First-principles data

Measurements on unstrained SiO2 (phase not stated) find a band gap of 9.0 eV (indirect). HSE06 gives orthorhombic tridymite (SiO$_{2}$) [C222$_{1}$] (ε$_{biax}$ = +1% in the (001) plane, all other strains zero) a calculated band-gap energy of 7.35 eV.

When unstrained BaSi2 (Pnma) is measured, the band gap is 1.3 eV. PBEsol0 predicts that orthorhombic BaSi$_{2}$ (+0.8% (010) biaxial strain) has a calculated band-gap energy of 2.00 eV.

HSE06 gives tetragonal AgIn$_{3}$Ga$_{2}$S$_{4}$Se$_{4}$ [P$\bar{4}$] a calculated band-gap energy of 1.27 eV.

HISS predicts that beta-Mg$_{2}$P$_{2}$O$_{7}$ has a calculated band-gap energy of 8.75 eV.

HSE06+D3 predicts that tetragonal VF$_{5}$ [P4/n] (pressure: 6 GPa) has a calculated band-gap energy of 5.24 eV.

Measurements on unstrained NbAs (I41md) find a band gap of 0 eV (a metal, no gap). r2SCAN+rVV10 gives NbAs [I41md] (-2% biaxial strain in the (110) plane) a calculated band-gap energy of 0.00 eV.

WC gives trigonal K$_{2}$AgRhH$_{6}$ [P$\bar{3}$m1] (at the lattice parameters of Rb$_{2}$AgRhH$_{6}$) a calculated band-gap energy of 2.14 eV.

HSE06 predicts that tetragonal LiCuSc$_{2}$Se$_{4}$ [I$\bar{4}$2m] ([100], [001] shear strain component = +3.6%) has a calculated band-gap energy of 2.62 eV.

PBEsol+D3(BJ) gives orthorhombic F [Cmce] (pressure: 1 GPa) a calculated band-gap energy of 2.37 eV.

SCAN+rVV10 predicts that monoclinic In$_{2}$PbCl$_{2}$Br$_{2}$ [C2/m] has a calculated band-gap energy of 2.09 eV.

HSE06 predicts that CdZn2Se3 [Imm2] (at 4 GPa) has a calculated band-gap energy of 2.18 eV.

OFR2 gives Zr5C2N3 [P-6m2] a calculated band-gap energy of 0.00 eV.